First-principles data

Compound; Space group; System; Theory; Volume [Å3/atom]; experiment
C11H13ClN2O; P-1; +1.5% [100] uniaxial strain; r²SCAN+D3(BJ); 9.5; unstrained C11H13ClN2O (P-1): volume 9.93 Å³/atom (296 K, diffraction)
Fe3CoPd2Ni6; P4mm; +0.5% isotropic strain within the (110) plane; PBEsol; 11.5; -
CaB2O3F2; P31m; -; SevenNet-0 (machine-learned potential); 9.8; -
Mo5Cr; C2/m; +0.5% uniaxial strain along [010]; r2SCAN; 15.1; -
C14H8Hg2I4S6; P-1; +0.75% isotropic strain within the (001) plane; r²SCAN+D3(BJ); 18.2; unstrained C14H8Hg2I4S6 (P-1): volume 17.91 Å³/atom (100 K, diffraction)
CaIn2O4; I4/mmm; -; SevenNet-0 (machine-learned potential); 13.5; -
Zr2Pt6B; Fm-3m; -; MACE-MPA-0 (machine-learned potential); 15.9; -
TaTiVHfS8; P2/m; -; r²SCAN+D3(BJ); 19.9; -